- orthorhombic In₂SrTe₂Se₂ [Cccm], substitutional Nb impurity at the In site: the study of a defect in HSE06 (with r2SCAN+rVV10's lattice and size correction) donor level below the CBM (HSE06) 0.99 eV, ionisation energy of the defect's deepest level with respect to the nearer band edge (HSE06) 0.99 eV
- monoclinic SnRuCe [C2/m]: r2SCAN K0 87 GPa
- tetragonal RuCr₈ [I4/mmm]: r2SCAN net spin moment 0.0 μB per atom
- hexagonal SnCo [P6/mmm]: PBEsol volume per atom 16 Å³ per atom
- tetragonal VCa₂O₄ [I4/mmm]: r2SCAN+U calculated bandgap energy 0.7 eV
- tetragonal Ag₃Mg₅(210) surface [I4/mcm]: r2SCAN specific surface energy 1.0 J/m^2
- orthorhombic BiTi₆₃ [Fmm2]: PBEsol volume per atom 17 Å³ per atom
- MgIn2SnAs4 [I-42m], Ti on Mg's site: the study of a defect (r2SCAN+rVV10, against HSE06's band edges) ΔHf of the defect at EF = E_VBM + Eg/2 in its most favorable growth limit 1.31 eV
- orthorhombic Sn₂Pt₃(101) surface [Pnma]: r2SCAN specific surface energy 1.1 J/m^2
- orthorhombic GaInBa₂O₅ [Imma]: the study of doping limits (r2SCAN, against HSE06's band edges) EC − EF at the n-type doping limit 0.04 eV, p-type Fermi-level pinning energy above the valence-band maximum 0.27 eV
- Mn [I-43m]: r2SCAN volume per atom 14 Å³ per atom [experiment: volume 12.21 Å³/atom (298 K, diffraction)]
- GeSiS4 [I-4], As on Si's site: the study of a defect (r2SCAN, against HSE06's band edges) ΔHf of the defect at EF = E_VBM + Eg/2 in its most favorable growth limit 0.98 eV
- rhombohedral Al₂CO [R3̄m]: the study of doping limits (r2SCAN, against HSE06's band edges) EC − EF at the n-type doping limit 0.93 eV, p-type Fermi-level pinning energy above the valence-band maximum 0.50 eV
- Hf6CN2 [P-31m], (3-1-21) surface: r2SCAN specific surface energy 2.0 J/m^2
- orthorhombic Rb₅As₂Br₂ [Cmce]: r2SCAN+rVV10 K0 16 GPa
- triclinic Sn₃Ti₁₆CuO₄₀ [P1]: HSEsol calculated bandgap energy 1.7 eV
- InP, N interstitial defect: r2SCAN, against HSE06's band edges depth of the donor charge transition level from the CBM 0.68 eV, acceptor ionisation energy (EA − EV) 1.34 eV, depth of the defect's deepest level from the nearer band edge 0.67 eV
- cubic PtNb₃(111) surface [Fm3̄m]: r2SCAN specific surface energy 2.5 J/m^2
- trigonal Ti₂CaN₃ [P3̄m1]: r2SCAN modulus of rigidity 166 GPa, modulus of elasticity 398 GPa
- monoclinic Ho₃ONSe₂ [C2/m], H interstitial defect: the study of a defect in HSE06 (with r2SCAN's lattice and size correction) (remark: 4f levels left out) HSE06 defect acceptor level above the VBM 2.07 eV, ionisation energy of the defect's deepest level with respect to the nearer band edge (HSE06) 0.92 eV, interstitial H donor level below the CBM (HSE06) 0.92 eV, H⁺ interstitial formation energy at the valence band edge with respect to gas-phase H₂ (HSE06 hybrid functional) -0.99 eV
- orthorhombic Sn₂Ca₅As₆(100) surface [Pbam]: r2SCAN specific surface energy 0.5 J/m^2
- stannite-type InZn₂CuS₄, substitutional Mg impurity at the In site: the study of a defect (r2SCAN, against HSE06's band edges, with one trapped carrier's self-interaction removed) ΔHf of the defect at EF = E_VBM + Eg/2 in its most favorable growth limit 0.23 eV
- Cd3BeSe4 [P-43m], As on Se's site: r2SCAN+rVV10, against HSE06's band edges depth of the defect's deepest level from the nearer band edge 1.04 eV, dopant acceptor level above the VBM 1.04 eV
- orthorhombic ZrHfO [Pmn2₁]: r2SCAN net spin moment 0.0 μB per atom
- monoclinic In₂Hg₃Se₆ [C2]: HSEsol calculated smallest direct gap 0.94 eV, density ρ 7.04 g/cm^3, E_hull (compound itself excluded from the hull) 2 meV per atom
- Co2SiO4 [Pnma]: r2SCAN maximum atomic magnetic moment μ_max 2.57 μB, magnetization 0.24 T, energetic preference for ferromagnetism over the lowest-lying alternative ordering -10 meV per magnetic atom [experiment: ordered moment 3.3 μB (orthorhombic, for Co, 4.2 K)]
- orthorhombic Cr₂MoC(023) surface [Cmcm], without spin polarization: r2SCAN electron work function 4.6 eV
- tetragonal ThInO [P4/nmm]: HSE06 calculated bandgap energy 0.0 eV
- rhombohedral Zn₂TeSe [R3m], substitutional Li impurity at the Zn site: a hydrogen-like model (on r2SCAN+rVV10's band mass) (remark: a hydrogen-like estimate) depth of the defect's deepest level from the nearer band edge 0.06 eV, dopant acceptor level above the VBM 0.06 eV
- cubic In₃₂P₃₁O(221) surface [P4̄3m]: r2SCAN+rVV10 specific surface energy 1.0 J/m^2
- monoclinic As₄Te₅Se [Cm]: r2SCAN+rVV10 volume per atom 28 Å³ per atom
- triclinic Gd₂Ge₂O₇ [P1], neutral missing Ge atom: r2SCAN change in total supercell magnetisation on introducing a vacancy 0.00 μB